* Ta3AuZn2 (P4/mmm, tetragonal), constrained to the Ta3CuZn2 lattice: GGA-PBEsol (remark: without LO-TO splitting) highest-frequency Γ mode without LO–TO splitting 262 cm⁻¹
* CaBaTi2O6 (Amm2, orthorhombic): GGA-PBEsol (remark: without LO-TO splitting) highest-frequency Γ mode without LO–TO splitting 788 cm⁻¹
* monoclinic GaTe (C2/m, monoclinic), under uniaxial strain of +4.5% in the [010] direction: r2SCAN+D3(BJ) (remark: without LO-TO splitting) highest-frequency Γ mode without LO–TO splitting 282 cm⁻¹; vs experiment: unstrained GaTe (monoclinic layered, C2/m): highest zone-centre phonon = 280 cm⁻¹ (300 K, Raman spectroscopy)
* MgTiRuIr (F-43m, cubic), +1% (111) biaxial strain: PET-MAD-S 1.6 (machine-learned potential) (remark: without LO-TO splitting) highest-frequency Γ mode without LO–TO splitting 332 cm⁻¹